DFT results

With PBEsol, we obtain for BaEuAg2Cu2Ge4 (C222) (+1% uniaxial strain along [001]) a lattice constant a of 6.118 Å, a lattice constant b of 10.39 Å, a lattice constant c of 6.229 Å, a density of 7.738 g/cm³, a mean distance to the nearest neighbour of 2.687 Å and a shortest distance from Ge to its first shell of neighbours of 2.488 Å.
Calculations on C16H10ZnN4O2 (P-1, no. 2) (-2.4% uniaxial strain along [100]) with HSE06+D3 yield a lattice constant a of 3.771 Å, a lattice constant b of 8.516 Å, a lattice constant c of 10.47 Å, a density of 1.800 g/cm³, a mean distance to the nearest neighbour of 1.195 Å and a shortest distance from H to its first shell of neighbours of 1.081 Å.
Calculations on Mg2Pd2Ga (Immm, no. 71) with PBEsol yield a lattice constant a of 4.053 Å, a lattice constant b of 5.505 Å, a lattice constant c of 7.691 Å, a density of 6.410 g/cm³ and a mean distance to the nearest neighbour of 2.588 Å.
With PBEsol, we obtain for La2AlLuO6 (Pm, no. 6) a lattice constant a of 5.849 Å, a lattice constant b of 3.843 Å, a lattice constant c of 7.714 Å, a density of 5.887 g/cm³, a mean distance to the nearest neighbour of 2.019 Å and a β of the conventional cell of 110.5 °.
Calculations on PbZnSSe (R3m, no. 160) with r2SCAN+rVV10 yield a lattice constant a of 3.955 Å, a lattice constant c of 72.34 Å, a density of 5.851 g/cm³, a mean distance to the nearest neighbour of 2.536 Å, a shortest distance from Se to its first shell of neighbours of 2.410 Å and a longest distance from Se to its first shell of neighbours of 2.809 Å.
With r2SCAN+D3(BJ), we obtain for Ta2MoS2Se4 (P3m1, no. 156) a lattice constant a of 3.358 Å, a lattice constant c of 19.61 Å, a density of 7.268 g/cm³ and a mean distance to the nearest neighbour of 2.531 Å.
With r2SCAN, we obtain for Cu4ZnCdSi2S4Se4 (P1, no. 1) (-0.5% uniaxial strain along [010]) a lattice constant a of 6.570 Å, a lattice constant b of 6.598 Å, a lattice constant c of 7.768 Å, a density of 4.832 g/cm³, a mean distance to the nearest neighbour of 2.257 Å and a shortest distance from S to its first shell of neighbours of 2.137 Å.
Calculations on Cu2Co7Ni (P3m1, no. 156) (at 20 GPa) with PBEsol yield a lattice constant a of 2.401 Å, a lattice constant c of 19.61 Å, a density of 10.15 g/cm³ and a mean distance to the nearest neighbour of 2.364 Å.
With HSE06+D3, we obtain for SOCl2 (P21/c, no. 14) (at 4 GPa) a lattice constant a of 8.250 Å, a lattice constant b of 5.463 Å, a lattice constant c of 7.003 Å, a density of 2.548 g/cm³, a mean distance to the nearest neighbour of 1.738 Å and a shortest distance from O to its first shell of neighbours of 1.431 Å.
With PBEsol, we obtain for Ti8CoPd3 (P4/mmm, no. 123) (+3% biaxial strain in the (110) plane) a lattice constant a of 3.038 Å, a lattice constant c of 20.27 Å, a density of 6.767 g/cm³, a mean distance to the nearest neighbour of 2.654 Å, a shortest distance from Co to its first shell of neighbours of 2.548 Å and a longest distance from Co to its first shell of neighbours of 2.653 Å.
Calculations on Y4Co2InGa3 (Cm, no. 8) (-1.5% uniaxial strain along [010]) with r2SCAN yield a lattice constant a of 10.91 Å, a lattice constant b of 3.930 Å, a lattice constant c of 10.75 Å, a density of 6.296 g/cm³, a mean distance to the nearest neighbour of 2.647 Å and a shortest distance from Co to its first shell of neighbours of 2.401 Å.
Calculations on BaFeO2H (P4/mmm, no. 123) (spins parallel) with PBEsol yield a lattice constant a of 3.885 Å, a lattice constant c of 3.816 Å, a density of 6.522 g/cm³ and a mean distance to the nearest neighbour of 2.085 Å.
In experiments on KAg2PS4 (I-42m), a = 6.598, c = 8.155 Å (single crystal, 293 K, single-crystal X-ray diffraction). Calculations on KAg2PS4 (I-42m, no. 121) with PBEsol yield a lattice constant a of 6.504 Å, a lattice constant c of 8.276 Å, a density of 3.928 g/cm³ and a mean distance to the nearest neighbour of 2.313 Å.
In the lab, C5H5NO (P41212) at ambient pressure shows a = 5.589, c = 13.55 Å (295 K, diffraction). With HSE06+D3, we obtain for C5H5NO (P41212, no. 92) (at 4 GPa) a lattice constant a of 5.334 Å, a lattice constant c of 13.07 Å, a density of 1.698 g/cm³, a mean distance to the nearest neighbour of 1.114 Å, a shortest distance from C to its first shell of neighbours of 1.076 Å and a longest distance from C to its first shell of neighbours of 1.081 Å.
Calculations on La2P (I4/mmm, no. 139) (-2.25% biaxial strain in the (001) plane) with r2SCAN yield a lattice constant a of 4.293 Å, a lattice constant c of 17.28 Å, a density of 6.440 g/cm³, a mean distance to the nearest neighbour of 3.101 Å, a shortest distance from La to its first shell of neighbours of 3.035 Å and a longest distance from La to its first shell of neighbours of 3.192 Å.
Calculations on Ta3NbRu3Co (Amm2, no. 38) with r2SCAN yield a lattice constant a of 3.074 Å, a lattice constant b of 8.777 Å, a lattice constant c of 9.137 Å, a density of 13.45 g/cm³, a mean distance to the nearest neighbour of 2.610 Å and a shortest distance from Ta to its first shell of neighbours of 2.495 Å.
With PBEsol, we obtain for MnIr3Al2 (P-3m1, no. 164) a lattice constant a of 4.233 Å, a lattice constant c of 5.189 Å, a density of 14.14 g/cm³, a mean distance to the nearest neighbour of 2.582 Å, a shortest distance from Mn to its first shell of neighbours of 2.594 Å and a longest distance from Mn to its first shell of neighbours of 2.600 Å.
Experimentally, C18H8N4O2 (P21/c) has a = 3.893 Å (single crystal, 296 K, single-crystal X-ray diffraction, on the paper's own axes). Calculations on C18H8N4O2 (P21/c, no. 14) (at 4 GPa) with r2SCAN+D3(BJ) yield a lattice constant a of 3.440 Å, a lattice constant b of 8.836 Å, a lattice constant c of 17.56 Å, a density of 1.950 g/cm³, a mean distance to the nearest neighbour of 1.188 Å and a shortest distance from H to its first shell of neighbours of 1.077 Å.
Calculations on Sn3Si3C4Ge2 (P3m1) (at 1 GPa) with r2SCAN yield a lattice constant a of 3.358 Å, a lattice constant c of 20.51 Å, a density of 5.252 g/cm³ and a mean distance to the nearest neighbour of 2.064 Å.
With r2SCAN, we obtain for K2CeAg2S4 (C2/m, no. 12) a lattice constant a of 14.95 Å, a lattice constant b of 4.130 Å, a lattice constant c of 7.649 Å, a density of 4.229 g/cm³, a mean distance to the nearest neighbour of 2.719 Å and a β of the conventional cell of 110.7 °.
Calculations on Ga6AlSb6As (R3m, no. 160) (at 2 GPa) with r2SCAN yield a lattice constant a of 4.254 Å, a lattice constant c of 72.90 Å, a density of 5.454 g/cm³ and a mean distance to the nearest neighbour of 2.586 Å.
Calculations on SnV2S5Te (P3m1, no. 156) (+1.5% biaxial strain in the (0001) plane) with r2SCAN+D3(BJ) yield a lattice constant a of 3.455 Å, a lattice constant c of 17.99 Å, a density of 4.540 g/cm³, a mean distance to the nearest neighbour of 2.498 Å, a shortest distance from V to its first shell of neighbours of 2.363 Å and a longest distance from V to its first shell of neighbours of 2.445 Å.
With r2SCAN, we obtain for Hf3ZrN4O2 (Amm2, no. 38) a lattice constant a of 5.641 Å, a lattice constant b of 5.641 Å, a lattice constant c of 10.88 Å, a density of 6.855 g/cm³ and a mean distance to the nearest neighbour of 2.018 Å.
Experimentally, Y3GaO6 (Cmc21) has a = 8.843, b = 11.098, c = 5.398 Å (powder, 295 K, X-ray diffraction, on the paper's own axes). With HSE06, we obtain for Y3GaO6 (Cmc21, no. 36) (+2% biaxial strain in the (001) plane) a lattice constant a of 9.007 Å, a lattice constant b of 11.31 Å, a lattice constant c of 5.333 Å, a density of 5.289 g/cm³, a mean distance to the nearest neighbour of 2.035 Å and a shortest distance from Y to its first shell of neighbours of 2.202 Å.